Computed values

When VIr2Zn (P4/mmm) is calculated with r2SCAN meta-GGA, the elastic-constant Debye temperature T_D is 350.0 K.

We ran MACE-MPA-0 (machine-learned potential) on Mo2NiCo (P4/mmm) (on the lattice of Mo2RhCo) and found that its second-order elastic constant C44 is 103.0 GPa and its Poisson's ratio (Voigt–Reuss–Hill average) is 0.299.

We ran SevenNet-0 (machine-learned potential) on Ca4V3O10 (I4/mmm) and found that its lowest ω_opt(Γ) (< 0 if imaginary) is 51.94 1/cm.

When ordered Ga0.6Al0.4P0.6As0.4 (R3m) is calculated with GGA-PBEsol (remark: doubtful), the CBM effective mass is 0.37 m0.

When FePd3B4 (Pmm2) (spins 120° spiral) is calculated with DFT-LDA (remark: doubtful), the ΔE vs. the FM-start solution is -3.003 meV per Fe atom.

We ran r2SCAN meta-GGA on Sn5Ge10Pb (P3m1) and found that its lattice constant a is 4.259 Å, its c is 28.19 Å, its volumetric mass density is 5.727 g/cc, its average nearest-neighbor distance is 2.563 Å, its shortest Ge–X distance (X in the first shell) is 2.442 Å and its distance from Ge to its farthest first-shell neighbor is 2.754 Å.

We ran GGA-PBEsol on Mg3Be2Se4Te (Imm2) and found that its ΔH_f is -0.89 eV/atom.

When Na2CrO4 (R-3) (-0.5% biaxial strain in the (0001) plane) is calculated with r2SCAN meta-GGA, the mean atomic volume is 14.8 Å3/atom. As measured, unstrained Na2CrO4 (Cmcm) has a volume of 13.84 Å³/atom (diffraction).